Calculations on zinc-blende aluminum nitride with PBE yield an isotropic Poisson ratio (VRH) of 0.243, a speed of sound (longitudinal, polycrystalline) of 10.54 km s⁻¹, a polycrystalline shear wave velocity of 6.145 km s⁻¹ and an elastic-constant Debye temperature T_D of 922.2 K. Experiment gives AlN (P63mc) a Poisson's ratio of 0.25 (ceramic, hot-pressed), a longitudinal speed of sound of 10.92 km/s (single crystal, average of measured single-crystal elastic constants) and a Debye temperature of 1150 K (298 K). Experiment gives AlN (wurtzite, P63mc) a transverse speed of sound of 6333 m/s.

Calculations on antifluorite potassium selenide (Fm-3m) with PBE yield a computed bandgap of 2.23 eV.